In3As2Sb [Imm2]; PBEsol; unit-cell parameter a: 4.412 angstrom; lattice constant b: 13.23 angstrom; cell length c: 6.225 angstrom; mass per unit volume: 5.632 g/cc; mean NN distance: 2.665 angstrom
monoclinic Pt-Pd-Mn compound PtPdMn2 [No. 12]; SevenNet-0 (machine-learned potential) (remark: not the ground state); min. optical phonon freq. at Γ (imag. as negative): 84.24 1/cm
trigonal InGa2P2As [No. 156], at 2 GPa; GFN1-xTB (tight binding); min. optical phonon freq. at Γ (imag. as negative): 33.82 1/cm
AlGa2N3 [P-3m1]; r2SCAN; C33: 604.6 GPa; C44: 152.4 GPa; ν_VRH: 0.214; polycrystalline longitudinal elastic wave velocity vl: 8.783 km/s; vt (polycrystal): 5.295 km/s; elastic Debye temperature θD: 837.2 K
indium(III) phosphide (InP), -0.5% uniaxial strain along [110]; GFN1-xTB (tight binding); ΔE vs. the undeformed cell: 0.142 meV atom⁻¹; uniaxial tensile stress (negative in compression): -0.359 GPa
tungsten disulphide (WS2), 2D sheet; rSCAN; min. optical phonon freq. at Γ (imag. as negative): 296.2 1/cm
wurtzite beryllium telluride, +0.75% biaxial strain in the (0001) plane; PBE; average volume per atom: 23.0 A^3/atom
silver bismuth chloride (AgBiCl4), 2D sheet; r2SCAN; E_vac − E_CBM: 4.42 eV
monoclinic TiGeSiO6 [No. 3], -3% biaxial strain in the (001) plane, other dimensions held; rigid-ion Morse (force field); ΔE vs. the undeformed cell: 24.53 meV atom⁻¹; mean in-plane stress (negative in compression): -8.260 GPa
tetragonal vanadium niobium carbide (VNbC2) [No. 123]; PET-OMAD-S (machine-learned potential); polycrystalline shear modulus in the Voigt-Reuss-Hill approximation: 155.6 GPa; aggregate Young's modulus Y (VRH): 393.4 GPa; C11: 484.8 GPa; C12: 220.5 GPa; C13: 130.7 GPa; C33: 571.0 GPa
rhombohedral yttrium aluminum nitride (YAlN2) [No. 166]; LDA; average volume per atom: 11.0 A^3/atom
monoclinic indium gallium aluminum selenide (InGaAl2Se6) [No. 8], +1.2% biaxial strain in the (001) plane; LDA (remark: doubtful); direction-averaged hole mass mh (harmonic mean): 0.685 m_0
orthorhombic MgCd2SSe2 [No. 44], -3.6% biaxial strain in the (001) plane, other dimensions held; GLLB-SC; computed bandgap energy: 2.62 eV
manganese(II) titanate-II, +3% biaxial strain in the (0001) plane; LDA; largest local magnetic moment (spin contribution): 4.644 Bohr magnetons [experimental value: unstrained MnTiO3 (R3c): ordered moment = 3.9 μB (for Mn, 2 K, neutron diffraction)]
hexagonal cupric sulfide (CuS) [No. 186]; rev-vdW-DF2; E_f: -0.27 eV/atom [experimental value: CuS (hexagonal, P63/mmc): formation enthalpy = -53 kJ/mol, or -0.275 eV/atom]
wurtzite indium(III) antimonide [No. 186]; SCAN; computed bandgap energy: 0.00 eV [experimental value: InSb (sphalerite, F-43m): band gap = 0.18 eV (at Γ)]
gamma titanium aluminide, +2.4% biaxial strain in the (100) plane, other dimensions held; PBEsol; min. optical phonon freq. at Γ (imag. as negative): 248.5 1/cm
hexagonal barium manganese oxide (BaMn5O7) [No. 186]; PBE+U; unit-cell parameter a: 6.327 angstrom; cell length c: 10.54 angstrom
hexagonal Co-Fe compound CoFe [No. 187]; WC (remark: doubtful: a missing or small moment may come from starting with too little spin, or none); density of states within about 0.2 eV of the Fermi energy: 1.714 states/eV per atom; mean Fermi velocity ⟨vF⟩: 2.585 10⁵ m/s
rhombohedral GeSb2Se2Te2 [No. 166], +3% biaxial strain in the (0001) plane; PET-OMat-S (machine-learned potential); average volume per atom: 28.1 A^3/atom
tetragonal Ni-Fe compound Ni3Fe [No. 139], -0.75% uniaxial strain along [110]; PBE; average Poisson strain: 0.207 %
B2PN, 2D sheet, +1.5% biaxial strain in its plane; HSE03; ionization energy: 5.54 eV
CaCl2-type CaBr2 [Pnnm]; PBE; computed bandgap energy: 4.52 eV
monoclinic GeSi2N4 [No. 6], +1% biaxial strain in the (100) plane, other dimensions held; PBEsol; computed smallest valence-to-conduction band gap at the same k-point: 3.423 eV